1. Pb4S2SeTe (I-4m2): AM05 volume 29 Å³/atom
2. La6Zr3O2 (I4/mmm): GGA-PBEsol volume 27 Å³/atom
3. ZrYN<sub>2</sub> (R-3m): MACE-MPA-0 (machine-learned potential) volume 13 Å³/atom
4. ordered Cs0.5Rb0.5Li2Sb (Pmm2, #25): HSE volume 31 Å³/atom
5. CdRb<sub>2</sub>GeS<sub>4</sub> (I-4): GGA-PBEsol volume 28 Å³/atom
6. CuAgHf<sub>2</sub> (P4mm): r2SCAN+SOC volume 18 Å³/atom
7. La2Al3Si (Pmm2): GGA-PBEsol volume 23 Å³/atom
8. InRh<sub>2</sub>Ti (Fm-3m): GGA-PBEsol volume 15 Å³/atom
9. CsRbS (P4/nmm): GGA-PBEsol volume 38 Å³/atom
10. ZrSrN<sub>2</sub> (R-3m), +2.4% biaxial strain in the (0001) plane: MACE-MPA-0 (machine-learned potential) volume 15 Å³/atom
11. Sc3Se2S2 (C2/m), +3% biaxial strain in the (001) plane: MACE-MPA-0 (machine-learned potential) volume 22 Å³/atom
12. Al<sub>5</sub>RhLa (P4/mmm): LDA volume 19 Å³/atom
13. Sn<sub>4</sub>O<sub>5</sub> (I4/m): GGA-PBEsol volume 16 Å³/atom
14. BaClBr (Pnma): HSE volume 35 Å³/atom
15. Ti<sub>2</sub>Ba<sub>3</sub>Te<sub>6</sub> (I4/mmm): HSE volume 37 Å³/atom
16. Hg2Zn3S3Se2 (R3m): HISS+SOC volume 23 Å³/atom
17. D022 TiAl3 (I4/mmm): r²SCAN volume 16 Å³/atom
18. CaZn2SnSi (I-4m2): HSE volume 21 Å³/atom
19. Mo<sub>2</sub>NbW<sub>6</sub>Ta<sub>3</sub> (Immm): r²SCAN volume 16 Å³/atom
20. InZnLiSe<sub>3</sub> (P1): sX-LDA volume 24 Å³/atom
21. La<sub>4</sub>SeS<sub>3</sub>Po<sub>2</sub> (Cm): GGA-PBEsol volume 31 Å³/atom
22. RhRuBaP<sub>2</sub> (I-4m2): r²SCAN volume 20 Å³/atom
23. AlInP<sub>2</sub> (P-4m2), at 0.5 GPa: HSE volume 23 Å³/atom
24. Ru<sub>2</sub>MoNb<sub>3</sub> (P4/mmm): GGA-PBEsol volume 16 Å³/atom
25. cubic spinel Zn<sub>2</sub>SiO<sub>4</sub>: r2SCAN+rVV10 volume 10 Å³/atom; vs lab value: Zn2SiO4 (R-3): volume 12.52 Å³/atom (diffraction)
26. RbAgSeTe2 (C2/c): GGA-PBEsol volume 32 Å³/atom
27. Cd<sub>2</sub>Zn<sub>2</sub>STe<sub>3</sub> (C2): Stillinger-Weber (force field) volume 29 Å³/atom
28. PbBaF<sub>6</sub> (R-3): r²SCAN volume 15 Å³/atom; vs lab value: PbBaF6 (R-3m): volume 15.08 Å³/atom (diffraction)
29. CdH6NaSc (No. 174): GGA-PBEsol volume 10 Å³/atom
30. TaLi<sub>3</sub>Se<sub>2</sub>Te<sub>2</sub> (Cmm2): GGA-PBEsol volume 32 Å³/atom
31. HgNiYSi<sub>2</sub> (I-4m2): SOGGA volume 17 Å³/atom
32. Al3InP2As2 (Pmm2): PET-OMAD-S (machine-learned potential) volume 23 Å³/atom